Simulation summary

| crystal | space group | observed | theory | computed band gap [eV] |
|---|---|---|---|---|
| alpha-GeSe | Pnma, No. 62 | band gap 1.13 eV (single crystal, room-temperature absorption) | HSE | 1.40 |